* YPtAl (#189): r2SCAN density 8.76 g/cm³, energy above competing phases 33 meV/atom, cohesive energy 5.67 eV/atom, states at Fermi level 0.65 per eV per atom
* NaLiF₂ (#156): r2SCAN+rVV10 net moment 0.00 μB per atom
* Li₂SeI₆ (#12): r2SCAN+rVV10 energy of formation -0.52 eV per atom
* Rh₃In₃Ge₄ (#229): a learned potential, quasi-harmonic to first order, on a structure that the potential relaxed and DFT didn't thermal expansion along c at 300 K by a learned potential 10.4 10⁻⁶/K
* KLi₃P (#164): r2SCAN+rVV10 net moment 0.00 μB per atom
* KCrSe₂ (#166): r2SCAN hole mass in the heaviest direction 6.03 mₑ, holes' distance to the next band at their edge 0.00 eV, electrons' least distance to the next band, among the states near their edge 0.76 eV, holes' least distance to the next band, among the states near their edge 0.00 eV
* RbNaNb₂O₆ (#99): G0W0@r2SCAN least direct gap by G0W0 from r2SCAN 4.36 eV, excess of the least direct gap over the band gap by G0W0 from r2SCAN 1.01 eV
* wadeite-type potassium tetrasilicate: r2SCAN density 3.07 g/cm³, energy above competing phases -6 meV/atom, cohesive energy 5.93 eV/atom [measured: K2Si4O9 (amorphous): density = 2.387 g/cm³]
* TaSiAs (#129): PBEsol resistivity at 300 K 37.8 μΩ cm [measured: TaSiAs (P4/nmm): resistivity = 398 μΩ cm (nanostructure, 725 nm, 300 K, four-terminal resistance)]
* TlPb₂Se₂F (#156): r2SCAN+rVV10 volume 26.0 Å³ per atom
* rock-salt YN (Fm-3m): HSE06 computed least direct gap 1.54 eV, density 5.87 g/cm³, energy above competing phases -1806 meV/atom [measured: smallest direct gap = 1.45 eV (powder, optical absorption edge), density = 5.87 g/cm³ (cubic)]
* K2Nb2Si3O12 (C2/c): r2SCAN electronic permittivity 3.36, lowest optical vibration 53 cm⁻¹, highest vibration at Γ, with the longitudinal shift 1117 cm⁻¹, width of negative permittivity between 770 and 1250 cm⁻¹ 100 cm⁻¹
* yttrium monotelluride (#221), wavelength: 532, thickness: 10: PBEsol, for the best-conducting or the mean polarisation energy of the lowest plasmon for the best-conducting or the mean polarisation 15.96 eV
* rubidium hydride (#63): r2SCAN+rVV10 computed band gap 3.12 eV [measured: RbH (Fm-3m): optical gap = 4.91 eV (at an unstated temperature, by optical transmission)]
* BiInSe₃ (#160): r2SCAN+rVV10 density 6.33 g/cm³, energy above competing phases 32 meV/atom, cohesive energy 3.18 eV/atom
* GaTeCl (#58): vdW-DF3-opt2 volume 28.6 Å³ per atom [measured: volume = 28.80 Å³/atom (diffraction)]